DFT results

At the r²SCAN level, ErAu₂In in Fm3̄m, No. 225 shows an atomic volume of 20.5 Å³ per atom. Measurements on it find a volume of 20.21 Å³/atom (diffraction).
According to r²SCAN, SmFeAl₄ in P2₁/m, No. 11 has an atomic volume of 17.8 Å³ per atom.
According to HSEsol, ZnBeSe₂ in I4̄2d, No. 122 has an atomic volume of 19.3 Å³ per atom.
At the r²SCAN level, YCu₆O₈Cl in Fm3̄m, No. 225 shows an atomic volume of 12.1 Å³ per atom.
At the r²SCAN level, Ba5Si8O21 in Cc (no spin) shows an atomic volume of 15.7 Å³ per atom. In experiments on Ba5Si8O21 (C2/c), the volume is 15.52 Å³/atom (diffraction).
According to r²SCAN, CuMg₂V₂O₈ in P2₁/c, No. 14 has an atomic volume of 11.1 Å³ per atom.
At the r²SCAN level, Fe₃Ni₆Zn in P2₁/m, No. 11 shows an atomic volume of 11.1 Å³ per atom.
According to HSE, rock-salt YN in Fm-3m has an atomic volume of 14.6 Å³ per atom. In the lab, it shows a volume of 14.50 Å³/atom (diffraction).
At the r2SCAN+rVV10 level, Sc₃In₂Te₆ in C2/m, No. 12 shows an atomic volume of 30.8 Å³ per atom.
At the r²SCAN level, tetragonal NiZn shows an atomic volume of 11.6 Å³ per atom. When it is measured, the volume is 12.19 Å³/atom (diffraction).
At the r2SCAN+rVV10 level, Nb₃N₂ in R3̄c, No. 167 shows an atomic volume of 12.4 Å³ per atom.
At the r2SCAN+U level, laihunite (Fe₃Si₂O₈) shows an atomic volume of 11.0 Å³ per atom.
At the r2SCANh level, BaSrAuN in Cmcm, No. 63 shows an atomic volume of 25.5 Å³ per atom.
At the r²SCAN level, antiperovskite Co₃SnC shows an atomic volume of 11.2 Å³ per atom.
According to r²SCAN, SrGaSbO₅ in P1̄, No. 2 has an atomic volume of 13.3 Å³ per atom.
At the r2SCAN0 level, tetragonal Ba₂YTaO₆ shows an atomic volume of 14.9 Å³ per atom.